Cd5Se4Te in I-4, (100) facet, 14.6 Å thick layer
functional: r2SCAN+D3(BJ)
calculated direct band gap: 1.149 eV
experiment: CdSe0.8Te0.2 (alloy, P63mc): band gap 1.56 eV (film, optical absorption)

CdHg2Se3 in Cc
functional: r²SCAN
a: 7.561 angstrom
b: 13.10 angstrom
unit-cell edge length c: 7.567 angstrom
volumetric mass density: 7.057 g/cm3
mean nearest-neighbor separation: 2.666 angstrom
∠(a, c) of the conventional cell: 109.5 °

Fe2Pt2PdNi in Cm, (010) facet, 3.8 Å thick layer
functional: HSE12
DOS within ~0.2 eV of EF: 0.302 states/eV per atom
spin polarisation in the vicinity of the Fermi level: -21.73 %
largest local spin magnetic moment μ_spin: 3.583 μB

Rh15Ir2Pt19 in P-1, dopants on mutually distant sites
functional: r²SCAN
DOS within ~0.4 eV of EF: 1.479 states/eV per atom
binding energy Eb of the defect pair (negative for attraction): 0.001 eV

Zr2TaRh in P4/mmm, (110) facet, 4.6 Å thick layer
functional: r²SCAN
DOS within ~0.2 eV of EF: 1.020 states/eV per atom

K2HgSiTe4 in I-42m, Au substituting for Hg, 1 in 4
functional: r²SCAN
a: 8.577 angstrom
unit-cell edge length c: 7.281 angstrom
average bond length at the dopant site (4 nearest neighbors): 2.793 angstrom
relative change in volume per atom: -0.801 %

Sc5Ag4In in P4/mmm, (110) facet, 7.2 Å thick layer
functional: LDA
work function Φ: 3.85 eV

CaPd2Ag4 in I4/mmm, neutral native Ag interstitial (Ag_i), supercell of 28 atoms
functional: HISS
DOS within ~0.4 eV of EF: 0.251 states/eV per atom

Mo in Im-3m
functional: r2SCAN+SOC
DOS within ~0.4 eV of EF: 0.580 states/eV per atom

WMoS4 in Cmm2, ultrathin sheet, 4 layers thick
functional: r2SCAN+rVV10
electron affinity: 4.30 eV

NaLiMgCoF6 in R3
functional: r2SCAN+rVV10
calculated Eg: 1.95 eV

Hf3ZrTiSe10 in Cm, ultrathin sheet, 1L
functional: HSE06+D3
electron affinity: 4.99 eV

Zr2TiAu in P4/mmm, neutral Ti vacancy (V_Ti), 32-atom supercell, referenced to the pure elements
functional: HSE06
remark: doubtful: it includes the strain energy of another functional's geometry
E_f: 2.74 eV

RuCo2GeSi2 in P4mm, (110) surface, 6.1 Å film
functional: HSE06
calculated Eg: 0.00 eV

K3RbLi4Te4 in I4mm
functional: AK13
remark: doubtful
electron effective mass m*: 0.74 m₀

Hf6VCN6 in I4/mmm
functional: GGA-PBEsol
ΔHf: -1.64 eV atom⁻¹

Sc5Se4S in I4/m
functional: PET-MAD-S 1.6 (machine-learned potential)
wavenumber of the lowest-lying optical phonon at the Brillouin zone centre (negative if imaginary): 81.41 cm-1

TaMo3Se8 in Imm2, Mo-site Sc (Sc_Mo) (site 2 of 2), site fraction 1/6
functional: MACE-MPA-0 (machine-learned potential)
remark: doubtful: it includes the strain energy of another functional's geometry
substitution energy: -0.77 eV

Y3Sc3SiSe3S2 in P1
functional: GGA-PBEsol
DOS within ~0.4 eV of EF: 0.417 states/eV per atom

LaIrRhSnP in P4/nmm, neutral Sn-on-Rh antisite (Sn_Rh), supercell of 30 atoms
functional: HSE06
DOS within ~0.4 eV of EF: 0.323 states/eV per atom

Cs2PuO2Cl4 in C2/m, (001) facet, 17.7 Å thick layer
functional: vdW-DF2
largest local spin magnetic moment μ_spin: 2.181 μB

Cs2BaSn2Te4 in C2/m, neutral Te vacancy (V_Te) (7-fold site), supercell of 27 atoms
functional: HSE06
calculated largest spacing between adjacent energy levels near the Fermi level: 1.114 eV
calculated energy gap between occupied and unoccupied states: 1.114 eV

purple plague (AuAl2)
functional: r2SCAN+rVV10
DOS within ~0.4 eV of EF: 0.273 states/eV per atom

Y2GeSb in Cmcm, (001) facet, 8.2 Å thick layer
functional: r2SCAN+SOC
DOS within ~0.2 eV of EF: 0.346 states/eV per atom